| formula | symmetry | case | method | remark | result | experiment |
|---|---|---|---|---|---|---|
| tetragonal MgBeZn2O4 | #121 | (100) surface plane, 6.6 Å film | DFT-PBEsol | - | valence band maximum below the vacuum level 6.29 eV | - |
| monoclinic AgMnBr3 | #12 | - | rev-vdW-DF2 | - | largest on-site spin moment 4.361 μ_B | - |
| tetragonal Ca2RuRh3Si4 | #115 | neutral Ru_{i} defect, 30-atom cell | DFT-r2SCAN | - | largest displacement of a host atom 2.436 angstrom | - |
| monoclinic V6Mo2Mn | #12 | (010) surface plane, 4.3 Å film | MACE-MPA-0 (machine-learned potential) | - | surface energy σ 2.37 J/m² | - |
| tetragonal ScGa3Al2N6 | #115 | neutral V_{Al} defect, 48-atom cell | BEEF-vdW | - | net magnetic moment of the simulation cell (spin only) 1 μ_B; largest on-site spin moment 0.340 μ_B | - |
| tetragonal PdNi6 | #139 | Au_{Ni} defect (site 2 of 3), 1 in 30 | DFT-PBEsol | - | cell parameter a 2.541 angstrom; length of lattice vector c 24.41 angstrom; ⟨d⟩ from the doped site to its 12 NNs 2.559 angstrom; change in average atomic volume 1.773 % | - |
| monoclinic InGa2AsSb2 | #8 | (010) surface plane, 6.5 Å film | DFT (LDA) | doubtful: it includes the strain energy of another functional's geometry | surface energy σ 0.65 J/m² | - |
| orthorhombic Sr2ZnAsBi | #36 | - | DFT-r2SCAN | - | cell parameter a 4.475 angstrom; length of lattice vector b 18.77 angstrom; length of lattice vector c 7.408 angstrom | - |
| Zr2Ti4NbN7 | R-3m | O substituting for N (site 2 of 4), 4.76% O | DFT-HSE06 | - | density of states N(E) averaged over approximately E_F ± 0.4 eV 0.291 states/eV per atom | - |
| monoclinic LaVO4 | #14 | In_{V} defect, 25% In | DFT-r2SCAN | doubtful | calculated width of the largest electronic gap close to E_F 2.069 eV | undoped LaVO4 (monoclinic monazite, P21/c): band gap 3.5 eV (powder) |
| rhombohedral LaPd2Ga | #166 | (11-20) surface plane, 13.1 Å film | DFT-PBEsol | - | calculated electronic band gap 0.00 eV | - |
| cubic Rb2KRhF6 | #225 | (110) surface plane, 6.3 Å film | SevenNet-l3i5+D3(BJ) (machine-learned potential) | - | surface energy σ 0.42 J/m² | - |
| tetragonal Li4UO5 | #87 | (110) surface plane, 14.2 Å film | sX-LDA | - | calculated electronic band gap 3.68 eV | - |
| rock-salt NpTe | - | I_{Te} defect, 1 in 16 | HISS | - | net magnetic moment of the simulation cell (spin only) 72.68 μ_B; largest on-site spin moment 4.147 μ_B | - |
| rhombohedral Co2MoSi3 | #160 | Ge_{Si} defect (site 1 of 3), 1 in 12 | DFT-HSE06 | - | calculated width of the largest electronic gap close to E_F 0.656 eV; calculated occupied-unoccupied gap 0.656 eV | - |
| triclinic NbWS3Se | #1 | - | HSE06+D3(BJ) | - | calculated electronic band gap 0.00 eV | - |
| hexagonal AuZn5 | #189 | - | DFT-PBEsol | - | atomic volume 14.3 A^3/atom | - |
| Pb3SnS4 | Amm2 | As substituting for S (next to 3 Pb and 2 Sn), 1 in 12 | LMBJ | - | calculated width of the largest electronic gap close to E_F 0.800 eV; calculated occupied-unoccupied gap 0.000 eV | - |
| EuTl3 | Pm-3m | (111) surface, 8.2 Å film | DFT-r2SCAN | - | surface energy σ 0.55 J/m² | - |
| trigonal Mg2SeI2 | #164 | - | DFT-r2SCAN | - | calculated lowest direct band-gap energy E_dir 3.663 eV | - |
| AlB2-type YSi2 | - | Li_{Si} defect, 1 in 16 | optB88-vdW | - | density of states N(E) averaged over approximately E_F ± 0.4 eV 0.459 states/eV per atom | - |
| orthorhombic ordered ScOCl0.5Br0.5 | #25 | freestanding sheet, 3 layers | N12 | - | calculated electronic band gap 2.61 eV | - |
| orthorhombic YCuO3 | #57 | (010) surface plane, 6.1 Å film | SCAN+rVV10 | - | calculated electronic band gap 0.75 eV | - |
| M-type GdTaO4 | - | (110) surface plane, 9.6 Å film | HSEsol | - | valence band maximum below the vacuum level 6.22 eV | - |
| tetragonal Ba2AgZn3Sn4 | #115 | neutral Sn_{Zn} defect (4-fold site), 30-atom cell, from the pure elements | DFT-HSE06 | doubtful: it includes the strain energy of another functional's geometry | formation energy E_f 0.27 eV | - |
| orthorhombic Ru3Rh2CoAl6 | #71 | - | HISS | - | density of states N(E) averaged over approximately E_F ± 0.4 eV 0.206 states/eV per atom | - |
| cubic NiSi2 | #225 | Re_{Ni} defect, 1 in 8 | MACE-MPA-0 (machine-learned potential) | - | substitutional energy 1.64 eV | - |
| Y6As4PBi | C2/m | - | DFT-r2SCAN | - | formation energy from the elements -1.70 eV per atom | - |
| NbNiB | P-62m | Ti substituting for Nb, 1 in 9 | DFT-r2SCAN | doubtful: the average over energy may be far from the value at the Fermi level itself, and can even change the other way | density of states N(E) averaged over approximately E_F ± 0.4 eV 0.594 states/eV per atom | - |
| zinc-blende CdSe | - | Pb_{Cd} defect, 1 in 16 | DFT-r2SCAN | - | substitutional energy 0.89 eV | - |
| CdGa2SnO6 | C2/c | (001) surface, 8.3 Å film | DFT-PBEsol | - | valence band maximum below the vacuum level 6.23 eV | - |
| cubic TaZn7 | #225 | - | DFT-HSE06 | - | density of states N(E) averaged over approximately E_F ± 0.4 eV 0.253 states/eV per atom | - |